Simulation summary

TiMoCoAl5 in P4/mmm | SevenNet-l3i5 (machine-learned potential) | volume: 14.8 Å³/atom
NaCl-type AgCl | DFT (PBE) | volume: 22.0 Å³/atom [experiment: volume = 21.33 Å³/atom (diffraction)]
cubic CsPbCl3 in Pm-3m | DFT (PBE) | volume: 37.9 Å³/atom [experiment: volume = 35.22 Å³/atom (diffraction)]
ordered Si0.125Ge0.875 in Amm2, uniaxial [010] strain of +1% | DFT (PBE) | volume: 23.6 Å³/atom
WTiO4 in Cmmm, -2% biaxial strain in the (010) plane | PET-OMat-S (machine-learned potential) (remark: doubtful: it relaxed to a cell whose proportions differ from the given one's by over 8%) | volume: 11.2 Å³/atom
PbBi2Te4 in I-4m2 | GFN1-xTB (tight binding) | volume: 32.3 Å³/atom
NbP in I41md | DFT (PBE) | volume: 16.0 Å³/atom
δ-HfN, uniaxial [001] strain of -3% | LAK | volume: 11.5 Å³/atom [experiment: unstrained HfN (Fm-3m): volume = 11.53 Å³/atom (diffraction)]
zinc-blende ZnS in F-43m, -0.5% biaxial strain in the (111) plane | Stillinger-Weber (force field) | volume: 19.7 Å³/atom [experiment: unstrained ZnS (F-43m): volume = 20.51 Å³/atom (diffraction)]
KBiO2 in R-3m, at 15 GPa | DFT (PBEsol) | volume: 15.2 Å³/atom [experiment: KBiO2 (C2/c) at ambient pressure: volume = 18.92 Å³/atom (diffraction)]
ZnSiO3 in Ibam, uniaxial [010] strain of +0.5% | DFT (PBEsol) | volume: 14.1 Å³/atom [experiment: unstrained ZnSiO3 (C2/c): volume = 11.05 Å³/atom (diffraction)]
fluorite-type SrF2 | r2SCAN+D3(BJ) | volume: 15.9 Å³/atom [experiment: volume = 16.26 Å³/atom (diffraction)]
RuAl2 in I4/mmm, biaxially strained by +1% in the (001) plane | DFT (PBE) | volume: 14.2 Å³/atom
NaBiPI in R3m | DFT (r2SCAN) | volume: 29.7 Å³/atom
NaBaZrBiO6 in F-43m, biaxially strained by +1.2% in the (001) plane | DFT (PBE) | volume: 15.0 Å³/atom
Hf2WSiO8 in I-4m2 | PET-OMat-S (machine-learned potential) | volume: 12.2 Å³/atom